Computed values

[r2SCAN0] CuB₂O₄ (I-42d): a = 11.425 Å, unit-cell edge length c = 5.596 Å; vs experiment: a = 11.506, c = 5.644 Å (diffraction)
[rev-vdW-DF2] orthorhombic PtGe: a = 5.804 Å, lattice parameter b = 3.734 Å, unit-cell edge length c = 6.139 Å; vs experiment: a = 5.75, b = 3.72, c = 6.11 Å (powder, X-ray diffraction, on the paper's own axes)
[HSE06 hybrid DFT] K₃B₆O₁₀Cl (R3m): a = 10.069 Å, unit-cell edge length c = 8.970 Å; vs experiment: a = 10.062, c = 8.836 Å (293 K, diffraction)
[HSE06+D3] chalcostibite CuSbS₂: a = 5.933 Å, lattice parameter b = 3.735 Å, unit-cell edge length c = 14.218 Å; vs experiment: a = 6.016, b = 3.797, c = 14.499 Å (powder XRD, on the paper's own axes)